* Rb2LiVO4 [Cmc21]: DFT (r2SCAN) formation enthalpy -2.44 eV per atom
* Ca3Ni2Pb12 [No. 139]: DFT (r2SCAN) volumetric mass density 9.62 g/cm^3, E_hull (compound itself excluded from the hull) 64 meV per atom, energy of cohesion 3.13 eV per atom, DOS(EF) 0.46 per eV per atom
* MnBO3 [No. 15]: DFT (r2SCAN) volume 9.1 Å³/atom
* Fe2O3 [C2]: r2SCAN+U maximum atomic magnetic moment μ_max 3.93 Bohr magnetons, saturation magnetization 0.00 T, energy by which FM order is favored over the best competing order -260 meV per magnetic atom; vs experiment: Fe2O3 (α, corundum, R-3c): ordered moment = 5 μB (for Fe, approximate, neutron diffraction); Fe2O3 (γ (maghemite, defect spinel), Fd-3m): saturation magnetisation = 0.511 T
* PdF3 [No. 167]: DFT (r2SCAN) maximum atomic magnetic moment μ_max 0.68 Bohr magnetons, saturation magnetization 0.23 T, Fermi-level spin polarization magnitude 100 %, energy by which FM order is favored over the best competing order 12 meV per magnetic atom; vs experiment: PdF3 (LiSbF6 type, R-3): saturation moment per atom = 0.225 μB (4.2 K, magnetization vs 1/H); PdF3 (R-3): ordered moment = 1.75 μB (powder, for Pd, neutron diffraction)
* BiGaO3 [R3c]: hybrid DFT (HSE06) theoretical E_gap 4.44 eV
* SrBe3O4 [No. 190]: DFT (r2SCAN) r2SCAN high-frequency relative permittivity 2.98
* HfBe [No. 63]: DFT (PBE) volume 15.6 Å³/atom
* Na2CdO2 [No. 14]: DFT (r2SCAN) volumetric mass density 4.30 g/cm^3, energy of cohesion 3.08 eV per atom
* CsAgAuSb [No. 153]: hybrid DFT (HSE06) volume 46.4 Å³/atom
* BaHgSnTe4 [I-4]: DFT (r2SCAN) formation enthalpy -0.74 eV per atom
* K4ZnP2 [R-3m]: r2SCAN+rVV10 total magnetic moment per atom 0.00 Bohr magnetons per atom
* Cu2GaTe2I [No. 119]: r2SCAN+rVV10 formation enthalpy -0.26 eV per atom
* IrB [No. 109]: DFT (r2SCAN) total magnetic moment per atom 0.00 Bohr magnetons per atom
* Mn2SnSb [No. 194]: DFT (r2SCAN) maximum atomic magnetic moment μ_max 3.88 Bohr magnetons, saturation magnetization 0.00 T, Fermi-level spin polarization magnitude 0.0 %, energy by which FM order is favored over the best competing order -6.4 meV per magnetic atom
* delafossite CuFeO2: r2SCAN+U volumetric mass density 5.50 g/cm^3, E_hull (compound itself excluded from the hull) 12 meV per atom; vs experiment: density = 5.41 g/cm³ (delafossite, natural mineral)
* Mn2O3 [R-3]: DFT (r2SCAN) total magnetic moment per atom 0.00 Bohr magnetons per atom
* Mn5(SO4)6 [No. 2]: DFT (r2SCAN) maximum atomic magnetic moment μ_max 4.27 Bohr magnetons, saturation magnetization 0.00 T, energy by which FM order is favored over the best competing order -6 meV per magnetic atom
* Cs2UI4Br2 [I4/mmm]: r2SCAN+rVV10 maximum atomic magnetic moment μ_max 2.01 Bohr magnetons, saturation magnetization 0.00 T, energy by which FM order is favored over the best competing order -1.1 meV per magnetic atom
* Li2Yb3MgSn3 [P-6m2]: DFT (r2SCAN) volumetric mass density 6.96 g/cm^3, energy of cohesion 2.93 eV per atom, DOS(EF) 0.622 per eV per atom
* half-Heusler MnNiSb [F-43m]: r2SCAN with spin-orbit coupling in second variation orbital moment mL of the most magnetic atom calculated with r²SCAN 0.017 Bohr magnetons
* KMnBr3 [No. 140]: r2SCAN+U+rVV10 total magnetic moment per atom 0.00 Bohr magnetons per atom
* Li12Si2B3 [P6/mmm]: DFT (PBE) formation enthalpy -0.11 eV per atom
* Cs4CdBi2 [No. 166]: r2SCAN+rVV10 formation enthalpy -0.51 eV per atom
* KDy2NiO5 [No. 12]: PBEsol+DMFT at 600 K (remark: 4f levels left out) proportion of states on the magnetic ions at that gap's poorer edge 4 %
* S3O5F6 [No. 1]: r2SCAN+D4 total magnetic moment per atom 0.00 Bohr magnetons per atom
* Cs2BaGe4 [No. 121]: hybrid DFT (HSE06) theoretical smallest direct gap 0.85 eV
* Mn10Ir16P3 [No. 139]: DFT (r2SCAN) formation enthalpy -0.45 eV per atom
* RbNa2As [No. 59]: HSEsol theoretical E_gap 0.57 eV
* LaTaN3 [No. 55]: DFT (r2SCAN) volumetric mass density 8.78 g/cm^3, energy of cohesion 6.61 eV per atom
* Cs3CoO3Br [No. 2]: r2SCAN+U volumetric mass density 4.55 g/cm^3, E_hull (compound itself excluded from the hull) 14 meV per atom
* Mg2As2O5 [No. 15]: DFT (PBE) volume 17.2 Å³/atom